{"compound": "eta-AuSn₄", "space_group": "Ccce, No. 68", "system": "+0.8% strain applied along the [100] axis", "method": "DFT-PBEsol", "lowest optical phonon at the zone centre (negative if imaginary) [cm⁻¹]": 30.47}
{"compound": "Mg2CdZn3Te6", "space_group": "P3m1", "method": "DFT-PBEsol", "bulk modulus [GPa]": 43}
{"compound": "AgScSe₂", "space_group": "R3m, No. 160", "system": "+1.5% strain applied along the [0001] axis", "method": "DFT-PBEsol", "energy relative to the unstrained cell [meV/atom]": 1.549, "uniaxial stress, positive in tension [GPa]": 1.455}
{"compound": "IrMo₂Zn", "space_group": "P4/mmm, No. 123", "method": "DFT-PBEsol", "elastic constant C13 [GPa]": 213.6, "elastic constant C33 [GPa]": 351.9, "elastic constant C44 [GPa]": 99.20, "Poisson's ratio (Hill average)": 0.380}
{"compound": "S₂SeSn₂Te", "space_group": "P3m1, No. 156", "system": "uniaxial [11̄00] strain of +1%, laterally clamped", "method": "r²SCAN+rVV10", "density of states within about 0.2 eV of the Fermi level [states/eV per atom]": 0.182}
{"compound": "FePd₂RuTi₈", "space_group": "I4/mmm, No. 139", "method": "DFT-PBEsol", "longitudinal speed of sound in a polycrystal [km/s]": 6.134, "transverse speed of sound in a polycrystal [km/s]": 3.276, "elastic Debye temperature [K]": 443.2}
{"compound": "CdI2-type hafnium diselenide", "system": "uniaxial [0001] strain of +2%, laterally clamped", "method": "sX-LDA", "calculated band gap [eV]": 0.76, "experimental value": "unstrained HfSe2 (CdI2-type layered hexagonal, P-3m1): band gap = 1.22 eV (single crystal, 300 K, optical absorption)"}
{"compound": "Rh2CdIn3", "space_group": "Fmmm", "method": "DFT-r2SCAN", "mean distance from Cd to its 4 nearest neighbours [Å]": 2.760}
{"compound": "TaTi₅", "space_group": "P6̄2m, No. 189", "method": "DFT-HSE06", "calculated band gap [eV]": 0.00}
{"compound": "Hg₃S₅Zn₂", "space_group": "R3m, No. 160", "method": "PET-MAD-S 1.6 (machine-learned potential)", "formation energy [eV per atom]": -0.51}
{"compound": "Ba₂O₈Sn₃", "space_group": "C2/m, No. 12", "system": "(001)-plane biaxial strain: -0.75%", "method": "r²SCAN+D3(BJ)-ATM", "energy relative to the unstrained cell [meV/atom]": 0.764, "mean in-plane stress, positive in tension [GPa]": -1.020}
{"compound": "NaLiAgP", "space_group": "F-43m", "method": "DFT-r2SCAN", "volume [Å³ per atom]": 16.2}